| crystal | symmetry | system | functional | remark | result | measured |
|---|---|---|---|---|---|---|
| SnAlFe | I4mm | - | DFT (LDA) | - | magnetic moment per atom 0.30 μB/atom | - |
| Bi2Ba3P4 | C2/c | - | SevenNet-0 (machine-learned potential) | doubtful: it relaxed to a cell whose proportions differ from the given one's by over 8% | polycrystalline shear modulus in the Voigt-Reuss-Hill approximation 11.91 GPa; polycrystalline Young's modulus (Hill) 32.06 GPa; ν (Hill average) 0.345; polycrystalline longitudinal sound velocity 3.061 km/s; shear sound speed (polycrystalline) 1.487 km/s; elastic-constant Debye temperature TD 155.6 K | - |
| Ti3Si4Ge2 | C2 | - | DFT (r2SCAN) | - | electronic density of states near the Fermi level (within about 0.2 eV) 0.382 states/eV per atom | - |
| L21 GaMnCo2 | - | -2.4% uniaxial strain along [110] | DFT (PBEsol) | - | cell volume per atom 11.1 Å³/atom | - |
| Ti4CoNi3 | P-1 | P-1 order with 38% unlike pairs | hybrid DFT (HSE06) | doubtful: it includes the strain energy of another functional's geometry | E_rel (reference: Cm ordering, 50% unlike pairs) -4.014 meV per atom | - |
| FeCo4Ga | C2/m | - | MACE-MPA-0 (machine-learned potential) | without LO-TO splitting | top zone-centre optical mode 245 cm⁻¹ | - |
| 4H-zinc monosulfide | - | -1% uniaxial strain along [1-100] | hybrid DFT (HSE06) | - | computed min. direct gap 3.278 eV | unstrained ZnS (4H, P63mc): band gap 3.85 eV |
| AlMnSb2O8 | Cmmm | - | DFT (r2SCAN) | - | computed band gap 0.27 eV | - |
| AlInP2 | P3m1 | - | AK13 | - | computed band gap 2.55 eV | Al0.5In0.5P (alloy, F-43m): smallest direct gap 2.69 eV (film, 5 K) |
| hafnium tungstate | P-3m1 | -1% biaxial strain in the (0001) plane | rev-vdW-DF2 | - | strain perpendicular to the (0001) plane 2.867 % | - |
| 2H-tungsten(IV) telluride | - | +1.5% uniaxial strain along [11-20], other dimensions held | r2SCAN+rVV10 | doubtful | E_onset (α = 10 μm⁻¹) 1.403 eV | - |
| Pb3Sn3STe5 | Cm | -0.8% biaxial strain in the (001) plane | DFT (r2SCAN) | - | computed min. direct gap 0.494 eV | - |
| LiNbO3-type zinc metatitanate | R3c | - | MACE-MPA-0 (machine-learned potential) | - | cell volume per atom 10.7 Å³/atom | - |
| VHf2Se4Te2 | C2/m | at 3 GPa | PBEsol+DMFT | - | largest persistent d-electron local moment in the paramagnet 1.716 μB; largest equal-time local magnetic moment of any d shell 2.314 μB; ratio of the quasiparticle effective mass to the band mass 2.442 | - |
| Al3In5PSb7 | Pmm2 | - | PET-OMAD-S (machine-learned potential) | without LO-TO splitting | top zone-centre optical mode 324 cm⁻¹ | - |
| RhMgBa2O6 | Fm-3m | - | DFT (r2SCAN) | not the ground state | cell volume per atom 13.1 Å³/atom | - |
| W6Si3C2N | P2 | -0.5% biaxial strain in the (001) plane | PET-OMAD-S (machine-learned potential) | - | cell volume per atom 12.7 Å³/atom | - |
| NbZrSe4 | P2/m | +1.5% uniaxial strain along [001] | GFN1-xTB (tight binding) | doubtful: it relaxed to a cell whose proportions differ from the given one's by over 8% | electronic density of states near the Fermi level (within about 0.2 eV) 1.244 states/eV per atom; total energy per atom referenced to zero strain 0.985 meV per atom; uniaxial stress (+ tensile, − compressive) 0.924 GPa | - |
| Mo2SSe3 | P3m1 | +3% biaxial strain in the (0001) plane | r2SCAN+D3(BJ) | - | lowest zone-center optical phonon frequency (negative if imaginary) 26.19 cm⁻¹ | - |
| Mg4SSe2Te | Fmm2 | - | N12 | - | E_onset (α = 10 μm⁻¹) 3.795 eV; R(589 nm) 17.32 %; n at 589 nm 2.425; 589 nm extinction coefficient 0.000; n at 193 nm 2.216; 193 nm extinction coefficient 1.835 | - |
| GaInS3 | P61 | at 4.5 GPa | DFT (r2SCAN) | doubtful | CBM effective mass 0.68 m0 | - |
| YCaNa3Se4 | P-43m | - | DFT (PBEsol) | - | heat of formation -1.23 eV atom⁻¹ | - |
| PdCo | Pnma | - | PET-OMat-S (machine-learned potential) | - | cell volume per atom 13.3 Å³/atom | - |
| Al6NiRu3 | Amm2 | - | PET-OMat-S (machine-learned potential) | - | lowest zone-center optical phonon frequency (negative if imaginary) 122.1 cm⁻¹ | - |